Calculated properties

r2SCAN run on cubic CsKMg2F6 in Fm-3m finished: V/N = 13.8 Å³/atom
r2SCAN+rVV10 run on orthorhombic Cs2B4O7 in Fdd2 finished: V/N = 15.0 Å³/atom
r2SCAN+rVV10 run on orthorhombic K2HgSe2 in Pbam finished: V/N = 31.8 Å³/atom
r2SCAN run on hexagonal Al3Ge in P63/mmc finished: V/N = 16.5 Å³/atom
r2SCAN+D4 run on tetragonal ThGeTe4 in P4mm finished: V/N = 30.6 Å³/atom
r2SCAN run on rhombohedral LiTm2PS2 in R3m finished: V/N = 21.6 Å³/atom
r2SCANh run on rhombohedral KBi3O6 in R3 finished: V/N = 16.8 Å³/atom
r2SCAN+rVV10 run on tetragonal RbTlI2 in P4/mmm finished: V/N = 45.1 Å³/atom
r2SCAN run on monoclinic CsKSn2O3 in Cm finished: V/N = 23.9 Å³/atom
r2SCAN run on monoclinic TcSiP in Cm finished: V/N = 14.1 Å³/atom
HSE06 run on orthorhombic MgZnNF in Imma finished: V/N = 11.0 Å³/atom
r2SCAN+rVV10 run on trigonal CrSiTe3 (chromium silicon tritelluride) in P-31m finished: V/N = 28.3 Å³/atom
r2SCAN run on rhombohedral Na2Sb(AsF6)F6 in R-3 finished: V/N = 14.3 Å³/atom
r2SCAN run on tetragonal CaRhH2 in P4/mmm finished: V/N = 11.4 Å³/atom
r2SCAN run on cubic LiTl2YCl6 in Fm-3m finished: V/N = 27.0 Å³/atom
r2SCAN+rVV10 run on K8Li5Be7AlF30 in Pmm2 finished: V/N = 15.5 Å³/atom
r2SCAN run on Na3BN2 in I4/mmm finished: V/N = 14.0 Å³/atom; vs expt.: Na3BN2 (P21/c): volume = 13.87 Å³/atom (diffraction)
HSE06 run on trigonal CaZnNCl in P-3m1 finished: V/N = 18.4 Å³/atom
r2SCAN+rVV10 run on Cs3YF6 in I4/mmm finished: V/N = 24.4 Å³/atom; vs expt.: volume = 23.21 Å³/atom (diffraction)
r2SCAN run on SrAg4Cd2 in I4/mmm finished: V/N = 21.3 Å³/atom
PBEsol run on Zr2AlC MAX phase in P63/mmc finished: V/N = 17.0 Å³/atom
rev-vdW-DF2 run on orthorhombic KCu2S2 in Imm2 finished: V/N = 24.4 Å³/atom
r2SCAN+rVV10 run on trigonal CaCd2As2 in P-3m1 finished: V/N = 23.8 Å³/atom; vs expt.: volume = 23.99 Å³/atom (diffraction)
r2SCAN run on rhombohedral Sn4As3 in R-3m finished: V/N = 25.4 Å³/atom; vs expt.: volume = 24.76 Å³/atom (diffraction)
rev-vdW-DF2 run on Y2PI2 in P-3m1 finished: V/N = 30.1 Å³/atom
r2SCAN run on tetragonal NbMo2Al in P42/mmc finished: V/N = 15.8 Å³/atom
r2SCAN run on cubic TiTc3 in Fm-3m finished: V/N = 14.5 Å³/atom
HSE06 run on tetragonal Sr4CaAu2O8 in I4/mmm finished: V/N = 14.6 Å³/atom
r2SCAN run on Mg2AuAl3 in P63/mmc finished: V/N = 17.7 Å³/atom
r2SCAN run on InAsO4 in I-4 finished: V/N = 18.9 Å³/atom
r2SCAN run on rhombohedral LiGdReH6 in R3m finished: V/N = 9.7 Å³/atom
r2SCAN run on tetragonal Cs2Cd3PbBi4 in P-4m2 finished: V/N = 36.7 Å³/atom